When Sr2TiMnO6 [P4/mmm] (on the lattice of Ca2TiMnO6) is calculated with DFT-LDA (remark: doubtful), the average DOS within approximately ±0.2 eV of the Fermi level is 0.113 states/eV per atom and the near-E$_{F}$ spin polarization is 78.86 %.
We ran r²SCAN on Bi$_{2}$In$_{2}$Ag [I4mm] and found that its computed energy gap is 0.00 eV.
When AlIn$_{3}$Fe$_{6}$Pr [R-3c] is calculated with GGA-PBE, the length of lattice vector a is 7.798 Å and the lattice constant c is 23.32 Å.
When SnSiO$_{4}$ [I-4] is calculated with GGA-PBEsol (remark: without LO-TO splitting), the highest-frequency Γ mode without LO–TO splitting is 932 cm⁻¹.
We ran r²SCAN on ZnMg$_{3}$S$_{4}$ [C2/m] (+2.4% biaxial strain parallel to (010)) and found that its hole effective mass (harmonic mean over directions) is 0.687 m_0, its strain-induced change in total energy is 10.43 meV/atom and its average in-plane stress (tensile positive) is 3.991 GPa.
We ran PBE+D3(BJ) on MoW$_{3}$Te$_{8}$ [Pm] and found that its mean atomic volume is 24.6 Å³/atom.
When CdS [P63mc] is calculated with HSE06@PBE, the computed direct gap E$_{g}$,dir is 1.940 eV. As measured, CdS (sphalerite, F-43m) has a band gap of 2.42 eV (298 K).
We ran PBE+U on MgCo3Zn4O8 [P3m1] and found that its enthalpy of formation is -1.75 eV per atom.
We ran SCAN on WTaN$_{2}$ [P-6m2] and found that its average DOS within approximately ±0.2 eV of the Fermi level is 0.409 states/eV per atom and its avg. Fermi velocity v$_{F}$ is 5.509 10⁵ m/s.
We ran GGA-PBE on CuPt-ordered InGaP2 [R3m] (at 3 GPa) and found that its computed direct gap E$_{g}$,dir is 0.913 eV. Experimentally, Ga0.5In0.5P (CuPt-ordered, R3m) at ambient pressure has a band gap of 1.85 eV (298 K, ordered alloy, smallest gap observed).
We ran GGA-PBEsol on LaTa3O9 [C2/m] (+1.6% uniaxial strain along [001]) and found that its mean atomic volume is 14.1 Å³/atom. As measured, unstrained LaTa3O9 (Pnma) has a volume of 12.11 Å³/atom (diffraction).
We ran GGA-PBEsol on BN [P-6m2] (remark: doubtful: it includes the strain energy of another functional's geometry) and found that its ΔE (vs. P63/mmc phase) is -1.35 meV/atom.